Calculated properties

* C₁₆H₈N₂ (P1̄), at 2 GPa: r2SCAN+D3(BJ) harmonic mean of the directional hole effective masses 2.037 mₑ
* GaPd₃ (P6₃/mmc): r²SCAN DOS near EF (about ±0.2 eV) 0.787 states/eV per atom
* NbS₃Sr (Pm3̄m): r²SCAN D_calc 4.058 g/cm3, mean nearest-neighbor separation 2.619 Å, lattice constant a 4.838 Å, average of the 2 shortest interatomic distances from the S site 2.419 Å
* CaFe₃O₄ (Pm3̄m), spins up-up-down: r²SCAN DOS near EF (about ±0.2 eV) 0.392 states/eV per atom, spin polarization near EF -68.30 %, largest on-site spin moment 3.492 μ_B, energy referenced to the calculation started from parallel spins 70.31 meV per Fe atom
* Ba2CaUO6 (Fm-3m): HSE06+BSE (remark: doubtful) binding energy of the first direct exciton 1.706 eV
* C₆Cl₂FN₃O₆ (C2), at 1.5 GPa: r2SCAN+D3(BJ)-ATM me* 3.21 mₑ
* 1T-TaS2 (P-3m1), -2.25% uniaxial strain along [11-20]: rMS-RPBEl DOS near EF (about ±0.2 eV) 0.475 states/eV per atom, average electron speed at the Fermi level 5.548 10⁵ m/s
* Sb2Se3 (P-3m1): r2SCAN+D3(BJ) cell volume per atom 27 Å³/atom [observed: Sb2Se3 (Pnma): volume = 27.09 Å³/atom (diffraction)]
* CuNbPd₆ (Amm2), +3% biaxial strain in the (010) plane: r2SCAN+SOC theoretical Eg 0.0 eV
* La2TiZnAs2O2 (P-4m2), -0.75% uniaxial strain along [100]: HSE06 cell volume per atom 19 Å³/atom
* Ga₂Ni₂Sr (I4/mmm): LDA DOS near EF (about ±0.2 eV) 0.709 states/eV per atom
* GeIr (C2/m): optPBE-vdW heat of formation -0.2 eV atom⁻¹ [observed: GeIr (Pnma): formation enthalpy = -66.21 kJ/mol (direct synthesis calorimetry)]